crystal	symmetry	case	theory	remark	result	experiment
W	-	+1.5% biaxial strain parallel to (110)	DFT (PBE)	-	calculated density 18.62 g/cm³; nearest-neighbor distance averaged over all atoms 2.747 Å; minimum first-shell distance around W 2.747 Å; longest W bond length in the first coordination shell 2.798 Å; out-of-plane strain ε⊥ for the (110) orientation -1.291 %	unstrained W (cubic, Im-3m): density 19.3 g/cm³
orthorhombic intermetallic WMoIrPt	Pmm2, orthorhombic	-	DFT (PBE)	doubtful: it includes the strain energy of another functional's geometry	E_form -0.3 eV per atom	-
orthorhombic ordered TiCl1.5I1.5	Amm2, orthorhombic	-	DFT (PBE)	-	magnetic moment 0.0 μ_B/atom	-
trigonal Zn2PCl	P3m1, trigonal	-1.2% biaxial strain parallel to (0001)	DFT (LDA)	-	volume per atom 21 Å³ per atom	-
Ta2SSe3	R3m	+1.5% biaxial strain in the (0001) plane	PBE+D3(BJ)	-	strain-induced change in total energy 5.898 meV/atom; avg. in-plane stress (+ = tension) 2.967 GPa	-
orthorhombic intermetallic In3Sn	Cmmm, orthorhombic	+1.5% biaxial strain parallel to (010)	DFT (r2SCAN)	-	DOS near EF (about ±0.2 eV) 0.446 states/eV per atom; strain-induced change in total energy 2.863 meV/atom; avg. in-plane stress (+ = tension) 1.149 GPa	-
orthorhombic Ti3CoPd2Ge3 (titanium cobalt palladium germanide)	Amm2, orthorhombic	-	optB88-vdW	doubtful: it includes the strain energy of another functional's geometry	E_form -0.6 eV per atom	-
trigonal KErH2 (potassium erbium hydride)	P-3m1, trigonal	-	DFT (PBEsol)	without LO-TO splitting	highest phonon wavenumber at q = 0 (without LO–TO splitting) 933 cm⁻¹	-
monoclinic ordered In0.5Ga0.25Al0.25N	Pm, monoclinic	-	PET-OMAD-S (machine-learned potential)	-	volume per atom 13 Å³ per atom	-
alpha-Ti	P63/mmc	+0.5% biaxial strain in the (0001) plane	DFT (PBE)	-	DOS near EF (about ±0.2 eV) 1.095 states/eV per atom; Fermi velocity averaged over the Fermi surface 2.711 10⁵ m/s; strain-induced change in total energy 0.173 meV/atom; avg. in-plane stress (+ = tension) 0.930 GPa	-
monoclinic ordered W0.25Mo0.75O3	Pm, monoclinic	-1.2% biaxial strain parallel to (001)	rVV10	-	cell parameter a 3.860 Å; b-axis lattice constant 3.686 Å; lattice parameter c 14.43 Å; calculated density 5.369 g/cm³; nearest-neighbor distance averaged over all atoms 1.782 Å; minimum first-shell distance around W 1.710 Å	-
tetragonal Ca2NbSnO6 (calcium niobium tin oxide)	I4/m, tetragonal	pressurized to 2.5 GPa	DFT (r2SCAN)	-	cell parameter a 5.573 Å; lattice parameter c 8.061 Å; calculated density 5.144 g/cm³; nearest-neighbor distance averaged over all atoms 2.105 Å; minimum first-shell distance around Nb 1.968 Å; longest Nb bond length in the first coordination shell 2.050 Å	-
ZnO	P4/nmm	-	rev-vdW-DF2	-	volume per atom 14 Å³ per atom	ZnO (P63mc): volume 11.90 Å³/atom (293 K, diffraction)
trigonal ordered W0.5Mo0.5S1.5Se0.5	P3m1, trigonal	under biaxial strain of +2% in the (0001) plane, other dimensions fixed	PBE+D3(BJ)	-	calculated Eg 0.7 eV	-
trigonal intermetallic PdPtNi	P3m1, trigonal	-	EAM (force field)	-	volume per atom 14 Å³ per atom	-
cubic intermetallic Ti5W3	Im-3m, cubic	-	BLYP	-	DOS near EF (about ±0.2 eV) 1.671 states/eV per atom	-